Calculated properties

PET-MAD-S 1.6 (machine-learned potential) run on Au4Pb2AsP2Sb (Cm) (remark: doubtful: the cell and its end members may not have kept one structure) finished: excess enthalpy over a mechanical mixture of Cm Au4Pb2P3Sb and Cm Au4Pb2As3Sb = -3.473 meV atom⁻¹
WC run on AgTaS3 (Cmcm) finished: density of states N(E) averaged over approximately EF ± 0.2 eV = 0.038 states/eV per atom
MACE-MPA-0 (machine-learned potential) run on K4BiSbO5 (Amm2) (remark: doubtful: the cell and its end members may not have kept one structure) finished: excess enthalpy over a mechanical mixture of Amm2 K4Sb2O5 and Amm2 K4Bi2O5 = 16.59 meV atom⁻¹
r2SCAN run on In2PSb(11-20) slab (R3m), 6.6 Å thick layer (remark: doubtful: it includes the strain energy of another functional's geometry) finished: surface energy = 0.52 J/m2
SevenNet-l3i5 (machine-learned potential) run on wurtzite GaAs (P63mc), neutral F interstitial, 36-atom cell, As-rich finished: formation energy = -2.25 eV
PBE+D3(BJ) run on CsRbCd2Br6 (Fm-3m) finished: maximum phonon frequency at Γ (simulation cell) = 182.3 cm^-1
PBEsol run on PdNiGaAs(100) slab (Pmn21), 5.2 Å thick layer finished: theoretical Eg = 0.00 eV
r2SCAN run on cubic spinel CdCr2O4 finished: largest local magnetic moment (spin contribution) = 2.918 μB
PET-OMat-S (machine-learned potential) run on TiGa3 (Pm-3m) finished: atomic volume = 16.0 Å3/atom [lab value: TiGa3 (I4/mmm): volume = 15.67 Å³/atom (diffraction)]
PBEsol run on HfTiO4 (P21/m) finished: maximum phonon frequency at Γ (simulation cell) = 988.9 cm^-1
r2SCAN run on ThSi2 (I41/amd) finished: atomic volume = 20.5 Å3/atom [lab value: volume = 20.35 Å³/atom (diffraction)]
vdW-DF-cx run on VTaO4 (F222) finished: density of states N(E) averaged over approximately EF ± 0.4 eV = 0.476 states/eV per atom, spin polarisation in the vicinity of the Fermi level = 92.28 %, largest local magnetic moment (spin contribution) = 1.783 μB
PBEsol run on HfMn5As4 (Cm) finished: magnetic moment per atom = 1.13 μB/atom
r2SCAN run on Ga3P2As (P3m1) (remark: doubtful: it includes the strain energy of another functional's geometry) finished: enthalpy of formation = -0.48 eV atom⁻¹
SevenNet-l3i5 (machine-learned potential) run on HfGeSi2O8 (I-4m2) finished: maximum phonon frequency at Γ (simulation cell) = 1045 cm^-1
PBE+D3(BJ) run on TaMoSe4 (Cm) finished: enthalpy of formation = -0.74 eV atom⁻¹
revPBE run on NiAs-type PdSb(11-20) slab, 8.2 Å thick layer finished: workfunction = 4.49 eV
PBEsol run on MoO3 (R-3m) finished: atomic volume = 13.6 Å3/atom [lab value: MoO3 (Pnma): volume = 12.68 Å³/atom (293 K, diffraction)]
PBE+D3(BJ) run on NbW3Te8 (Pm) finished: a = 6.369 Å, b-axis length = 3.502 Å, c-axis length = 13.27 Å, volumetric mass density = 9.365 g/cc, average distance from each atom to its closest neighbor = 2.751 Å, β (conventional cell) = 94.05 deg
PBEsol run on FeCo2Ni (P4/mmm) (remark: doubtful) finished: spin polarisation in the vicinity of the Fermi level = -42.04 %
PBEsol run on zinc-blende ZnS (F-43m) finished: theoretical Eg = 1.88 eV [lab value: band gap = 3.84 eV (β, zincblende)]
LDA run on Hf3ZrN4 (Imm2) finished: enthalpy of formation = -2.17 eV atom⁻¹
PBE run on InB2P2As (I-4m2), neutral B antisite on the P site (B_P), 30 atoms/cell finished: density of states N(E) averaged over approximately EF ± 0.4 eV = 0.101 states/eV per atom
HSE06@PBE run on Bi2Sb2Se3Te3, neutral Te-on-Se antisite (next to 3 Bi and 3 Sb) in a sheet, 20-atom cell (remark: doubtful) finished: conduction band minimum below the vacuum level = 4.67 eV
r2SCAN run on GeSi15 (Amm2), neutral missing Si atom (V_Si) (site 4 of 8), 32 atoms/cell finished: theoretical E_gap (HOMO-LUMO) = 0.000 eV
rev-vdW-DF2 run on MoSeTe (P63mc) finished: theoretical largest gap near EF = 0.644 eV, theoretical E_gap (HOMO-LUMO) = 0.644 eV
SevenNet-l3i5 (machine-learned potential) run on FeCoSi4 (R-3m) (remark: without LO-TO splitting) finished: ω_max(Γ) = 357 cm^-1
LDA run on ScAlO3 (R3c), Cd substituting for Al, 1 in 8 (remark: doubtful: it includes the strain energy of another functional's geometry) finished: substitution energy E_sub = 8.20 eV
PET-OMat-S (machine-learned potential) run on Al3GaSb2As2 (Fmm2) finished: Voigt–Reuss–Hill shear modulus = 32.63 GPa, Hill-averaged Young's modulus = 81.84 GPa, maximum phonon frequency at Γ (simulation cell) = 336.3 cm^-1, excess enthalpy over a mechanical mixture of P-4m2 Al2SbAs and P-4m2 Ga2SbAs = 1.185 meV atom⁻¹, Hill-averaged Poisson ratio = 0.254, HV (empirical estimate) = 4.927 GPa
PBE run on Nb3B2(100) slab (P4/mbm), 12.3 Å thick layer finished: density of states N(E) averaged over approximately EF ± 0.2 eV = 0.503 states/eV per atom
PBE run on InAs, film, in (110) orientation,, thickness ≈ 9 Å, N substituted for the outermost As finished: conduction band minimum below the vacuum level = 4.62 eV
PBEsol run on HfS2, neutral missing S atom (V_S) in a sheet, 36 atoms/cell (remark: doubtful) finished: total spin moment per cell = 0.467 μB, largest local magnetic moment (spin contribution) = 0.026 μB